DFT results

Crystal, Space group, System, Theory, Result, lab value
ThAl4C4, "P-3m1, #164", -, HSE, calculated band gap 0.34 eV, -
Co2Pd3O9, "P-1, #2", -, r²SCAN, volume 10.0 Å³/atom, -
Mg3ZnO4, "Pm-3m, #221", -, r²SCAN, lattice thermal conductivity along a at 300 K by the Boltzmann equation in r2SCAN 23.15 W/(m K); lattice thermal conductivity along b at 300 K by the Boltzmann equation in r2SCAN 23.15 W/(m K); lattice thermal conductivity along c at 300 K by the Boltzmann equation in r2SCAN 23.15 W/(m K); free path beyond which half of the heat is carried at 300 K by the Boltzmann equation in r2SCAN 147.7 nm; mean lattice thermal conductivity with one isotope of each element at 300 K by the Boltzmann equation in r2SCAN 24.03 W/(m K); share of the heat-carrying phonons' scattering that is by four-phonon collisions at 300 K by the Boltzmann equation in r2SCAN 8.0 %, -
NaCu3Ti2O6, C2/m, -, r2SCAN+U, shear modulus 48 GPa; Young's modulus 128 GPa, -
Ga2AlN3, Cmc21, -, r²SCAN, volume 11.0 Å³/atom, -
In3HfO6, "R-3, #148", -, r²SCAN, net magnetic moment 0.00 μB/atom, -
MgNbB4, "P6/mmm, #191", (0001) face, GGA-PBEsol, surface energy 1.73 J/m2, -
HoCoSn, "Pnma, #62", -, r²SCAN, shear modulus 51 GPa; Young's modulus 127 GPa, -
CuSi2, "Fm-3m, #225", -, r²SCAN, root-mean-square Fermi velocity 11.64 10⁵ m/s; plasma frequency along a 8.84 eV; plasma frequency along b 8.84 eV; plasma frequency along c 8.84 eV, -
Mg3AlHfTi3N8, "R-3m, #166", -, r²SCAN, volume 9.8 Å³/atom, -
Hg2AsP3, "Pc, #7", temperature: 300, r2SCAN+rVV10, lattice thermal conductivity along c at 300 K by the Boltzmann equation in r2SCAN 1.26 W/(m K), -
Cu2GaAlTe4, "I-4, #82", -, r2SCAN+rVV10, calculated band gap 0.96 eV, "Cu2GaAlTe4 (alloy, I-42d): band gap = 1.45 eV (nanostructure)"
Y2BiTe, R-3m, -, r²SCAN, bulk modulus 61 GPa, -
La2Zn3Ga5, "P-4m2, #115", spin-orbit: if heavy, r²SCAN, "phonon-limited resistivity at 300 K along the best direction in r2SCAN, with any correction for spin-orbit coupling 18.80 μΩ cm; ratio of the highest to the lowest resistivity by direction in r2SCAN, with any correction for spin-orbit coupling 2.38; phonon-limited resistivity at 77 K by Ziman's formula in r2SCAN, with any correction for spin-orbit coupling 4.41 μΩ cm; rise of the phonon-limited resistivity with temperature at 300 K in r2SCAN, with any correction for spin-orbit coupling 0.351 % per K; Drude lifetime of the electrons at 300 K in r2SCAN, with any correction for spin-orbit coupling 13.8 fs; plasma energy in r2SCAN, with any correction for spin-orbit coupling 3.90 eV", -
tetragonal BiOCl, P4/nmm, (001) surface, r2SCAN+rVV10, ionization energy 7.77 eV, -
KSbTe2, "R-3m, #166", (01-12) face, r2SCAN+rVV10, surface energy 0.35 J/m2, -